Computed values

[r²SCAN] ε-Fe3C: calculated band gap = 0.0 eV; vs observed: Fe3C (Pnma): band gap = 0 eV (a metal, no gap)
[HSE06] ZnSiO3 ilmenite: calculated band gap = 5.9 eV
[r2SCANh] cubic CsLiMoO4 [#216]: calculated band gap = 5.8 eV; vs observed: optical gap = 4.2 eV (single crystal, optical absorption edge)
[PBE] hexagonal UGa2 [#191]: calculated band gap = 0.0 eV; vs observed: band gap = 0 eV (metallic, no gap)
[r²SCAN] cubic RbCuF2 [#205], NM calculation: calculated band gap = 3.1 eV
[PBE] orthorhombic YSc5Si4 [#38]: calculated band gap = 0.0 eV
[DD-r2SCANH with spin-orbit coupling] tetragonal CsAg2TaS4 [#121]: calculated band gap = 2.1 eV
[HSE06] tetragonal Ba2PdO2Cl2 [#139]: calculated band gap = 0.5 eV